Computed values

wurtzite AlP, (0001)-plane biaxial strain: -1.5% / GW (G0W0@PBEsol) / calculated smallest direct gap: 3.557 eV; vs experiment: unstrained AlP (cubic, F-43m): smallest direct gap = 3.6 eV (4.2 K, at Γ point)
tetragonal Mg2O4Si (I-42d) / r2SCAN meta-GGA / volume: 11.1 Å³/atom; vs experiment: Mg2O4Si (Pnma): volume = 10.31 Å³/atom (77 K, diffraction)
rhombohedral CuNi2Sn4 (R-3m), (0001)-plane biaxial strain: +1% / r2SCAN meta-GGA / volume: 18.9 Å³/atom
tetragonal CoCu3Sc4 (P4/mmm), (001)-plane biaxial strain: -2.4% / r2SCAN meta-GGA / volume: 16.3 Å³/atom
tetragonal AsCaCo2P (I4mm) / MACE-MPA-0 (machine-learned potential) (remark: doubtful: it relaxed to a cell whose proportions differ from the given one's by over 8%) / shear modulus (Hill average): 27.86 GPa / Young's modulus (Hill average): 72.40 GPa / elastic constant C11: 167.6 GPa / elastic constant C12: 66.41 GPa / elastic constant C13: 57.22 GPa / elastic constant C33: 42.64 GPa
tetragonal Ca4O10Ti3 (I4/mmm), at 20 GPa / DFT (PBEsol) / hole mass (harmonic mean over directions): 1.191 m_e
monoclinic Ga2GeSb2SnTe8 (Pm) / HSE06 hybrid DFT / calculated band gap: 0.00 eV
epsilon-NbN (P63/mmc), at 3 GPa / DFT (PBEsol) / density of states within about 0.2 eV of the Fermi level: 0.554 states/eV per atom
monoclinic Ag5ClSe2 (C2/m) / DFT (PBEsol) (remark: doubtful: it relaxed to a cell whose proportions differ from the given one's by over 8%) / hole mass (harmonic mean over directions): 0.581 m_e
trigonal Ni3Pt2Sn4 (P3m1) / AM05 / volume: 17.3 Å³/atom
trigonal Cs2F6Mn (P-3m1), (0001)-plane biaxial strain: -1% / r2SCAN meta-GGA (remark: doubtful) / hole mass (harmonic mean over directions): 7.514 m_e
tetragonal Li2S4Te (I-42m) / optPBE-vdW / energy of formation: -0.52 eV/atom
triclinic C12H24N2S2 (P-1), at 4.5 GPa / GW (G0W0@r²SCAN) / calculated band gap: 3.99 eV
AlTi2NbN4 (R3m) / SevenNet-0 (machine-learned potential) / elastic constant C44: 156.8 GPa / Poisson's ratio (Hill average): 0.305 / longitudinal speed of sound in a polycrystal: 8.776 km/s / transverse speed of sound in a polycrystal: 4.647 km/s / elastic Debye temperature: 722.9 K
tetragonal BaLa2O2 (I4/mmm), (110)-plane biaxial strain: +2% / r2SCAN meta-GGA / energy relative to the unstrained cell: 4.955 meV/atom / mean in-plane stress, positive in tension: 1.207 GPa
Sc2AuIn3 (P3m1) / DFT (PBEsol) (remark: doubtful) / density: 8.055 g/cm³